First-principles data

Calculations on Cs₂CdZnO₃ (#7) (+3% (100) biaxial strain) with HSE06@PBE yield a calculated band gap Eg of 2.37 eV. Calculations on Ni2Zn2Ta2O9 (P-3c1) with PBE+U yield a max. atomic spin moment ms of 1.790 μB. Calculations on SiGe (#8) with PBE yield a min. Ge–1NN distance of 2.429 Å and a maximum first-shell bond length around germanium of 2.488 Å. Experiment gives unstrained GeSe (Pnma) a smallest direct gap of 1.15 eV (single crystal, room-temperature absorption). Calculations on alpha-GeSe (#62) (-0.75% uniaxial deformation along [001]) with HSE06 yield a calculated minimum direct band gap of 1.423 eV. Calculations on RhCuAl₄ (#123) with PBEsol yield a density of electronic states g(E) within roughly 0.2 eV on either side of the Fermi level of 0.480 states/eV per atom. Calculations on SnWO₅ (#31) (-3% uniaxial deformation along [100]) with PBE yield a maximum first-shell bond length around tin of 2.140 Å and an average strain perpendicular to the loading direction of 1.028 %. Calculations on Mg₂Cd₂S₃Se (#65) with r2SCAN yield an effective mass of electrons of 0.21 m_0. With PBEsol, we obtain for Sn2HfTiO6 (Amm2) (remark: without LO-TO splitting) a highest phonon wavenumber at q = 0 (without LO–TO splitting) of 730 cm^-1. Experiment gives BeSe (F-43m) an electronic permittivity of 6.1. Calculations on wurtzite BeSe (P63mc) with PBEsol yield a lowest optical phonon frequency at Γ (imaginary shown as negative) of 94.86 cm^-1, an average high-frequency dielectric constant of 6.122, a zero-frequency electronic refractive index (directional average) of 2.474 and a linear birefringence (e-ray index minus o-ray index) of 0.032. Calculations on Sn₄Ge₇Si (#156) (+0.8% (0001) biaxial strain) with LDA yield a cell length a of 4.166 Å, a lattice constant c of 20.61 Å, a mass density of 5.420 g/cm3, an average distance from each atom to its closest neighbor of 2.526 Å, a min. Sn–1NN distance of 2.580 Å and a maximum first-shell bond length around tin of 2.713 Å. With PBE, we obtain for In₂Ga₃P₅ (#5) (at the lattice parameters of In₂Ga₃As₅) (remark: doubtful: the gap is so narrow that the bands may be inverted) a hole eff. mass (directional harmonic avg.) of 0.051 m_0. With SevenNet-l3i5 (machine-learned potential), we obtain for La2ScAlO6 (P4/mmm) a volume per atom of 12.3 A^3/atom. Measurements on ZrO2 (P21/c) find a formation enthalpy of -1101 kJ/mol (at 298.15 K). With r2SCAN, we obtain for rutile-type ZrO2 (P42/mnm) (remark: doubtful: it includes the strain energy of another functional's geometry) an E_f of -3.74 eV/atom. When unstrained ZnTe (zincblende, F-43m) is measured, the static permittivity is 9.86 (low frequency). Calculations on ZnTe ((001) biaxial strain, ε∥ = +3.6%, ε⊥ = 0) with PBE (remark: doubtful) yield a static dielectric constant κ of 14.0. Calculations on Pt₁₀HgPbSi₂ (#47) with PBEsol yield a volume per atom of 16.0 A^3/atom. With LDA, we obtain for Sr₃PbTi₂O₉ (#123) an effective mass of electrons of 0.31 m_0. Calculations on C15 YAl₂ with MS2 yield a density of electronic states g(E) within roughly 0.2 eV on either side of the Fermi level of 0.530 states/eV per atom. When CaTiO3 (perovskite, Pnma) is measured, the density is 4 g/cm³ (approximate). With PBE, we obtain for CaTiO₃ (#99) a mass density of 3.544 g/cm3, an average distance from each atom to its closest neighbor of 1.963 Å, a cell length a of 3.775 Å, a lattice constant c of 4.470 Å and a mean bond length between the Ca site and its 12 nearest neighbours of 2.810 Å. Calculations on Hg4S2SeTe (R3m) with PET-OMAD-S (machine-learned potential) yield an elastic stiffness constant C44 of 11.97 GPa. With HSE06@PBE, we obtain for In₂GaP₃ (#156) (+1.5% (0001) biaxial strain) a calculated band gap Eg of 1.15 eV. Calculations on CdAg (Pm-3m) (on the lattice of MgAg) with PBEsol yield an elastic stiffness constant C44 of 63.54 GPa and a Voigt-Reuss-Hill Poisson ratio ν_VRH of 0.402. With optB88-vdW, we obtain for GaB₃N₂As₂ (#25) (external pressure of 8 GPa) a calculated minimum direct band gap of 0.556 eV. With PBE, we obtain for MgZnSi₂N₄ (#7) (+1% (001) biaxial strain) a volume per atom of 10.8 A^3/atom. With LAK, we obtain for BaSr₂Mn₃O₉ (#164) (remark: not the ground state; doubtful) a density of electronic states g(E) within roughly 0.4 eV on either side of the Fermi level of 0.125 states/eV per atom and a near-EF spin polarization of 15.18 %.